Computed values

- Sb<sub>2</sub>Se<sub>2</sub>Te, ultrathin sheet, +1.5% biaxial strain in its plane: HSE06@PBE calculated direct band gap 1.322 eV
- indium gallium oxide InGaO<sub>3</sub> (R-3, no. 148): PBE+D3(BJ) calculated direct band gap 1.894 eV; vs experiment: InGaO3 (β-Ga2O3 type, C2/m): band gap = 3.3 eV (approximate)
- SnGeSi<sub>10</sub> (Cm, no. 8), +2.25% shear strain between [001] and [010]: PBE0@PBE calculated direct band gap 1.665 eV
- lithium niobium bismuth oxide Li<sub>2</sub>NbBiO<sub>6</sub> (R-3, no. 148), +0.75% biaxial strain in the (0001) plane: GGA-PBEsol calculated direct band gap 1.524 eV
- CdIn<sub>2</sub>S<sub>4</sub> (cadmium thioindate) (Fd-3m, no. 227): GGA-PBE calculated direct band gap 1.515 eV; vs experiment: smallest direct gap = 2.62 eV (300 K, absorption)
- copper indium gallium oxide Cu<sub>3</sub>In<sub>2</sub>GaO<sub>6</sub> (P-3m1, no. 164): GGA-PBEsol calculated direct band gap 0.829 eV
- ordered Sc<sub>0.25</sub>Ga<sub>0.75</sub>N (P-6m2, no. 187): HSEsol calculated direct band gap 1.974 eV
- LiAsBr<sub>4</sub> (C2/m, no. 12): PBEsol+D3 calculated direct band gap 2.062 eV
- sodium silver oxide Na<sub>3</sub>AgO (Pm-3m, no. 221), -2.4% biaxial strain in the (001) plane: HSE06@PBE calculated direct band gap 1.376 eV
- lead aluminum hafnium oxide PbAl<sub>2</sub>HfO<sub>6</sub> (R32, no. 155): HSE calculated direct band gap 4.452 eV
- Be3CdO4 (Pm), +3% biaxial strain in the (001) plane: HSE06@PBE calculated direct band gap 3.538 eV
- lead tin oxide PbSn<sub>2</sub>O<sub>3</sub> (P2<sub>1</sub>/m, no. 11): GGA-PBEsol calculated direct band gap 1.547 eV
- ordered Sn<sub>0.25</sub>Si<sub>0.75</sub> (P-4m2, no. 115), +1.8% shear strain between [100] and [001]: HSE06@PBE calculated direct band gap 0.989 eV
- Mg<sub>2</sub>GeSnO<sub>6</sub> (Cc, no. 9), +0.5% biaxial strain in the (100) plane: r²SCAN calculated direct band gap 2.845 eV
- GeBi4Te7 (P-3m1): LDA (VWN) calculated direct band gap 0.360 eV; vs experiment: band gap = 0.22 eV (0 K, intrinsic conductivity against temperature)
- cubic perovskite strontium zirconium oxide: r²SCAN calculated direct band gap 4.198 eV